vdW-DF3-opt2 gives Bi$_2$LaInO$_6$ (space group R3) a volume of 15.8 Å^3/atom. MS2 gives FeSi (space group Pm$\bar{3}$m) (under uniaxial strain of -0.5% in the [001] direction) a volume of 10.3 Å^3/atom. hybrid DFT (HSE06) predicts that WB4 (space group Immm) has a volume of 8.5 Å^3/atom. As measured, WB4 (P63/mmc) has a volume of 7.42 Å³/atom (diffraction). DFT (PBEsol) predicts that La$_4$Fe$_4$AlGa (space group C2) has a volume of 19.8 Å^3/atom. DFT (PBEsol) predicts that Sc$_3$Ni$_2$Ag (space group P4/mmm) has a volume of 16.6 Å^3/atom. DFT (PBEsol) gives Ba$_4$Co$_4$SiGe$_3$ (space group I4mm) a volume of 25.6 Å^3/atom. hybrid DFT (HSE06) gives Ga$_7$N$_2$P$_2$As$_3$ (space group Cm) a volume of 18.3 Å^3/atom. PET-OMat-S (machine-learned potential) predicts that KBiHf$_2$O$_6$ (space group Amm2) has a volume of 14.4 Å^3/atom.